We ran r²SCAN on cubic Ru2Y (Fd-3m) and found that its ΔE_f is -0.3 eV atom⁻¹. When cubic Sn2Cs2O3 (I2_13) is calculated with r²SCAN+rVV10, the D_calc is 5.18 g/cm3, the energy above the convex hull of competing phases is -47 meV/atom and the E_coh per atom is 4.06 eV atom⁻¹. In experiments on Sn2Cs2O3 (orthorhombic, Pnma), the density is 4.84 g/cm³. We ran VASP (PBEsol with hybrid band edges) on GaP with 20% GaAs, doped with 10^19.3 cm⁻³ Zn, grown at 1000 °C with anion share 0.48 (remark: in holes, at the solubility limit) and found that its log₁₀(doping limit/cm⁻³) is 19.63. When scheelite-type caesium pertechnetate is calculated with r²SCAN, the electronic dielectric permittivity ε_el (r2SCAN meta-GGA) is 2.61. When the (0 1 0) orthorhombic Al2NiNd surface (Cmcm) is calculated with RPBE (remark: on (010), nearest to Al), the E_a(N2(g) dissociative adsorption, RPBE) is 0.27 eV, the dissociation barrier of adsorbed N2 (RPBE) is 0.89 eV, the E_TS for N2 dissociation in RPBE is 0.27 eV and the RPBE energy of N2 fragments coadsorbed on neighboring sites is -1.55 eV. When platinum on palladium on iridium (111) at a temperature of 110 °C is calculated with RPBE energies in a Boltzmann average over cells with 0 to 3 CO, the CO surface coverage is 0.25 ML. When the (001) surface of CsReRuP2 (I-4m2) is calculated with PBE, the surface energy γ is 0.3 J m⁻². We ran r²SCAN on VNiB (Cmcm) and found that its D_calc is 7.04 g/cm3, its energy above the convex hull of competing phases is 43 meV/atom, its E_coh per atom is 5.75 eV atom⁻¹ and its total density of states (TDOS) at E_F is 0.61 per eV per atom. We ran r²SCAN on the (1 1 0) orthorhombic RhTh3 surface (Pnma) and found that its work function Φ is 3.3 eV. We ran HSE06 on tetragonal InNiAsO6 (P4_2nm) and found that its computed band gap E_g is 1.1 eV. We ran VASP (PBEsol) on a crystal of WSe2 grown at anion share 0.3 and a temperature of 600 °C, with tantalum doping of 10^20.6 per cm³ (remark: in holes, at the solubility limit) and found that its log₁₀(doping limit/cm⁻³) is 20.88. We ran r²SCAN+rVV10 on monoclinic PtTl2I6 (P2_1/c) and found that its total magnetic moment per atom is 0.0 μ_B/atom. We ran r²SCAN on rhombohedral Ir2Al2ZnO7 (R3m) and found that its bulk modulus B is 236 GPa. When YSI (Pmmn) is calculated with HSE06+D3, the computed E_g^dir is 3.40 eV, the D_calc is 4.27 g/cm3 and the energy above the convex hull of competing phases is 24 meV/atom. Experimentally, YSI (hexagonal) has a density of 4.03 g/cm³ (X-ray density). When GaN, doped with 10^17.9 cm⁻³ Mg and 10^18.5 cm⁻³ O, grown at 780 °C with anion share 1 and 10^0 bar of hydrogen, annealed at 780 °C is calculated with VASP (PBEsol with hybrid band edges) (remark: hydrogen from H2 or its compound with the anion, whichever gives it the lower chemical potential), the thermal ionisation energy of the acceptor is 0.529 eV. When tetragonal AlInZnSe4 (I-4) is calculated with HSE06, the computed E_g^dir is 2.46 eV. When BiAlO3 (R-3) is calculated with r²SCAN+D4, the ΔE_f is -2.3 eV atom⁻¹. When LaPt6B2 (P6/mmm) is calculated with r²SCAN, the D_calc is 14.55 g/cm3, the energy above the convex hull of competing phases is -81 meV/atom, the E_coh per atom is 6.35 eV atom⁻¹ and the total density of states (TDOS) at E_F is 0.28 per eV per atom. When orthorhombic germanium(II) oxide (Pnma) is calculated with vdW-DF3-opt2, the ΔE_f is -1.3 eV atom⁻¹. When GeO (phase not stated) is measured, the formation enthalpy is -262 kJ/mol (298 K). When BaIr2As2 (I4/mmm) is calculated with r²SCAN, the ΔE_f is -0.8 eV atom⁻¹. When cubic Ni17Dy6Si6 (Fm-3m) is calculated with a learned potential, on a structure that the potential relaxed and DFT didn't, the volume after relaxation with a machine-learning interatomic potential instead of DFT is 13.83 Å³ per atom, the ΔE_f with both energy and relaxation from an ML potential instead of DFT is -0.612 eV atom⁻¹ and the MLP-predicted formation energy with respect to competing phases for a structure relaxed by the MLP only, without DFT is 56 meV/atom. We ran HSE06 on monoclinic thallium oxalate (P2_1/c) and found that its computed E_g^dir is 4.00 eV. We ran r²SCAN on tetragonal zinc aluminum selenide (I-4) and found that its cell volume per atom is 24 Å³ per atom. As measured, ZnAl2Se4 (I-4) has a volume of 23.58 Å³/atom (diffraction). We ran r²SCAN on trigonal TlCu2ScP2 (P-3m1) and found that its D_calc is 6.56 g/cm3, its E_coh per atom is 4.05 eV atom⁻¹ and its total density of states (TDOS) at E_F is 0.181 per eV per atom.